* orthorhombic Ag$_2$GeS$_3$ [Cmc2$_1$], Bi at the Ge position, substitution level 1/6: SevenNet-l3i5 (machine-learned potential) substitution energy 0.8 eV
* orthorhombic ZnSiO$_3$(0 1 0) surface [Pnc2], 3.6 Å thin film: r²SCAN+D3(BJ)-ATM electron affinity 3.5 eV
* tetragonal Y$_2$IrNi$_3$As$_4$ [P$\bar{4}$m2], Pb at the As position (site 1 of 3), substitution level 1/16: SCAN+rVV10 (remark: doubtful: it includes the strain energy of another functional's geometry) substitution energy 2.0 eV
* NaO2Cl [C2/c], (100) surface, 11.6 Å film: HSE12 ionization energy 6.5 eV
* cubic ordered Ta$_{0.4375}$Nb$_{0.5625}$ [Pm$\bar{3}$m], neutral Ta monovacancy (site 2 of 3), supercell of 32 atoms, under niobium-rich conditions: r²SCAN+SOC (remark: doubtful: it includes the strain energy of another functional's geometry) formation energy 2.4 eV
* orthorhombic MgSiPAs [I2$_1$2$_1$2$_1$], Te at the As position, substitution level 1/10: vdW-DF-cx (remark: doubtful: it includes the strain energy of another functional's geometry) substitution energy 1.1 eV
* WRhPt [Imm2], (100) surface, 4.1 Å film: r2SCAN meta-GGA density of states within about 0.2 eV of the Fermi level 0.891 states/eV per atom
* Ga2Se3 [C2/m], sheet, 2 layers: PBEsol+D3(BJ) electron affinity 3.8 eV
* orthorhombic VMnCo$_6$ [Amm2]: r2SCAN meta-GGA lattice constant a 3.930 Å, lattice constant b 4.905 Å, lattice constant c 8.498 Å, density 9.317 g/cm³, mean distance to the nearest neighbour 2.407 Å, mean distance from V to its 12 nearest neighbours 2.449 Å
* CuC4N2H4Cl2, Hg substituting for Cu in a sheet, 1 in 4: r2SCAN meta-GGA (remark: doubtful: two programs disagree under PBEsol) net spin moment of the cell 3 μB, largest spin moment on one atom 0.620 μB
* monoclinic ordered CsHgBrI$_{1.5}$Cl$_{0.5}$ [Pm]: HSE06 hybrid DFT (remark: doubtful: it relaxed to a cell whose proportions differ from the given one's by over 8%) volume 49 Å³/atom
* monoclinic ordered CuBSTe$_{0.5}$Se$_{0.5}$ [C2]: SOGGA volume 16 Å³/atom
* monoclinic ordered HgSe$_{0.375}$S$_{0.125}$Te$_{0.5}$ [C2]: DFT (PBEsol) energy of mixing from Hg2SeTe and Hg2STe in the I-42d structure 0.993 meV/atom
* Sc4C2SSe [P-6m2]: DFT (PBEsol) formation energy -1.3 eV/atom
* rhombohedral Hf$_5$N$_4$ [R$\bar{3}$m], Ta at the Hf position (site 1 of 3), substitution level 1/20: r²SCAN+SOC (remark: doubtful: the average over energy may be far from the value at the Fermi level itself, and can even change the other way) density of states within about 0.4 eV of the Fermi level 0.401 states/eV per atom
* Pb2RuBiO6 [P21/c], (001) surface, 12.5 Å film: r²SCAN+rVV10 (remark: not the ground state) electron affinity 4.2 eV
* trigonal PbBAsO$_5$ [P3$_1$], neutral B interstitial, 24-atom supercell: PBEsol0 (remark: doubtful: a hybrid seldom loses a moment, so this one has probably kept a false state from its start) theoretical widest gap near the Fermi level 2.341 eV, theoretical gap between filled and empty levels 0.000 eV, net spin moment of the cell 0.000 μB, largest spin moment on one atom 0.000 μB
* orthorhombic Nb$_2$WReSe$_8$ [Pmm2], neutral Re-on-Nb antisite defect (site 2 of 2), 24-atom cell, chemical potentials of the pure elements: r²SCAN+rVV10 formation energy 1.1 eV
* cubic MgYPdAu [F$\bar{4}$3m]: DFT (PBEsol) formation energy -0.8 eV/atom
* tetragonal Ba$_2$TaS$_2$Se$_2$(1 0 0) surface [I4/mmm], 7.2 Å thin film: HSEsol density of states within about 0.2 eV of the Fermi level 0.243 states/eV per atom
* hexagonal Mn$_3$Cu$_4$Ge$_2$ [P$\bar{6}$2m]: r2SCAN meta-GGA lattice constant a 6.995 Å, lattice constant c 2.817 Å, density 7.848 g/cm³, mean distance to the nearest neighbour 2.507 Å, shortest distance between two atoms 2.483 Å
* cubic Np$_4$S$_3$O [Pm$\bar{3}$m]: DFT (PBEsol) net magnetic moment 1.8 μB/atom
* orthorhombic ordered Ba$_{0.5}$Sr$_{0.5}$O [Cmmm]: DFT-LDA theoretical band gap 1.7 eV
* hexagonal NaAgF$_2$ [P6$_3$/mmc], K at the Na position, substitution level 1/8: DFT (PBEsol) onset of strong absorption (10 per μm) 4.090 eV, reflectance at 589 nm 8.200 %, refractive index at 589 nm 1.801, extinction coefficient at 589 nm 0.041, refractive index at 193 nm 1.618, extinction coefficient at 193 nm 0.651
* HfTaNb2C4 [R3m], (11-20) surface, 7.9 Å film: HSE06 hybrid DFT (remark: doubtful: it includes the strain energy of another functional's geometry) surface energy 3.5 J/m2
* cotunnite HfO$_2$(0 1 0) surface, 6.6 Å thin film: r2SCAN meta-GGA theoretical smallest direct gap 5.371 eV; vs measured: bulk HfO2 (phase not stated): smallest direct gap 5.9 eV
* MgCuSiO4 [Imma]: r2SCAN meta-GGA net magnetic moment 0.1 μB/atom
* Ti$_2$Pt, (100) film, thickness ≈ 8 Å, Rh substituted for the outermost Pt: HSE06 hybrid DFT density of states within about 0.2 eV of the Fermi level 0.552 states/eV per atom
* stishovite (SiO2) [P42/mnm]: DFT (PBEsol) shear modulus (Hill average) 211.5 GPa, Young's modulus (Hill average) 511.9 GPa, elastic constant C11 424.8 GPa, elastic constant C12 200.2 GPa, elastic constant C13 184.5 GPa, elastic constant C33 716.3 GPa; vs measured: shear modulus 220 GPa (stishovite (rutile structure), 298 K, isotropic average), Young's modulus 536.2 GPa (single crystal, Hill average of measured single-crystal constants), C11 453 GPa (stishovite (rutile structure), 298 K), C12 211 GPa (stishovite (rutile structure), 298 K), C13 203 GPa (stishovite (rutile structure), 298 K), C33 776 GPa (stishovite (rutile structure), 298 K)
* Hg2Zn3Se5 [Cm], Fe substituting for Zn (site 1 of 3), 1 in 9: optB88-vdW+U (remark: doubtful: the moment doesn't fit the electron count, so bands are partly filled on this k-mesh) net spin moment of the cell 4.222 μB, largest spin moment on one atom 3.544 μB
* tetragonal RhCo$_3$Al$_4$ [P4/mmm], neutral Co monovacancy (site 1 of 2), 32-atom supercell: PBEsol+DMFT largest lasting moment of a d shell in the paramagnet 0.249 μB, largest instantaneous moment of a d shell 1.350 μB
* Pb7Se6Te [C2/m]: DFT-LDA hole mass (harmonic mean over directions) 0.118 m_e